PET-MAD-S 1.6 (machine-learned potential) run on PdSnSb₂ (Cmmm, no. 65) finished: K_0 = 67 GPa
DFT-r2SCAN run on α-Sr₂VO₄ (I4/mmm, no. 139), (001) biaxial strain, ε = +2% (remark: without LO-TO splitting) finished: highest-frequency Γ mode without LO–TO splitting = 546 1/cm; vs measured: unstrained Sr2VO4 (I4/mmm): highest zone-centre phonon = 605 cm⁻¹ (polycrystal, 280 K, Lorentz fit to infrared reflectivity)
PBEsol+SOC run on Rb2RuBr6 (Fm-3m) finished: density of states within about 0.2 eV of the Fermi energy = 0.603 states/eV per atom, largest atomic spin magnetic moment = 1.356 μB, largest orbital moment magnitude on any atom = 0.259 μB
DFT (LDA) run on Sr₂ZrPdO₆ (Fm3̄m, no. 225) (remark: doubtful) finished: harmonic average of the effective mass of holes over crystal directions = 1.905 mₑ
DFT-PBEsol run on FrAgF₅ (C2/m, no. 12) finished: θ_D from the mean sound velocity = 153.0 K
DFT-r2SCAN run on SrNiTeO₆ (P312, no. 149) (remark: without LO-TO splitting) finished: highest-frequency Γ mode without LO–TO splitting = 703 1/cm
DFT (LDA) run on Nb₂MoO₈ (Cm, no. 8) (remark: doubtful: it includes the strain energy of another functional's geometry) finished: ΔH_f = -2.64 eV per atom
rVV10 run on W₂SnS₃Se₃ (Cm, no. 8) finished: atomic volume = 22.0 Å³/atom
PET-OMat-S (machine-learned potential) run on CaGe₂O₅ (P1̄, no. 2), (100) biaxial strain, ε = +1% finished: atomic volume = 12.0 Å³/atom; vs measured: unstrained CaGe2O5 (P-1): volume = 11.35 Å³/atom (diffraction)
MS-PBEl run on AuAlTe2 (R-3m) finished: electron effective mass = 0.28 mₑ
DFT-HSE06 run on hexagonal CdSe, (101̄0) biaxial strain, ε = +1% finished: c = 7.159 Å, theoretical density = 5.427 g/cm^3, avg. NN distance r_NN = 2.663 Å, distance from cadmium to the closest atom in its first coordination shell = 2.663 Å, maximum distance from Cd to its first-shell neighbors = 2.678 Å, strain component in the direction normal to (101̄0) = -1.041 %; vs measured: unstrained CdSe (hexagonal, P63mc): a = 4.3, c = 7.02 Å (single crystal), density = 5.655 g/cm³ (single crystal, 298 K)
DFT-r2SCAN run on FeSi (Pm-3m) finished: density of states within about 0.2 eV of the Fermi energy = 0.284 states/eV per atom, average v_F = 1.529 10⁵ m/s
PET-OMAD-S (machine-learned potential) run on CdHg₂Zn₂Te₅ (R3m, no. 160) finished: C44 = 13.10 GPa, polycrystalline Poisson's ratio ν (Hill average) = 0.345, longitudinal sound velocity v_l (polycrystalline) = 3.060 km s⁻¹, polycrystalline transverse sound velocity = 1.490 km s⁻¹, θ_D from the mean sound velocity = 157.2 K
DFT-HSE06 run on PbHg₂ZnS₄ (I4̄2m, no. 121) finished: calculated energy band gap = 1.41 eV
DFT-r2SCAN run on stannite Cu2HgSnSe4 (I-42m), +0.5% uniaxial strain along [110] finished: energy relative to the unstrained structure = 0.114 meV/atom, σ_uniaxial (tensile > 0) = 0.300 GPa
rev-vdW-DF2 run on stishovite (SiO2) (P42/mnm) finished: calculated energy band gap = 5.28 eV; vs measured: optical gap = 8.75 eV (single crystal, 290 K, optical absorption threshold)
DFT-PBEsol run on ordered Sc₀.₇₅In₀.₂₅N (I4/mmm, no. 139), +2% uniaxial strain parallel to [001] finished: energy relative to the unstrained structure = 3.861 meV/atom, σ_uniaxial (tensile > 0) = 5.362 GPa
DFT-HSE06 run on LaPb2 (I41/amd) finished: atomic volume = 33.5 Å³/atom
MACE-MPA-0 (machine-learned potential) run on YTaAl (P4/nmm, no. 129) finished: C11 = 88.69 GPa, C12 = 95.12 GPa, C13 = 56.67 GPa, C33 = 148.1 GPa, C44 = 43.69 GPa
LDA (VWN) run on MgHfPtZn (F-43m), -1.5% biaxial strain in the (001) plane finished: density of states within about 0.2 eV of the Fermi energy = 0.453 states/eV per atom, average v_F = 4.215 10⁵ m/s
AM05 run on AuPd₄In (P3m1, no. 156) finished: atomic volume = 15.9 Å³/atom
PET-MAD-S 1.6 (machine-learned potential) run on ordered WGe₀.₂Si₀.₈ (P4/mmm, no. 123) (remark: without LO-TO splitting) finished: highest-frequency Γ mode without LO–TO splitting = 301 1/cm
WC run on CuHfSn (P6₃mc, no. 186) finished: density of states within about 0.2 eV of the Fermi energy = 0.359 states/eV per atom
GFN1-xTB (tight binding) run on GeSn₆C (P3m1, no. 156) finished: lowest zone-center optical phonon frequency (negative if imaginary) = 18.05 1/cm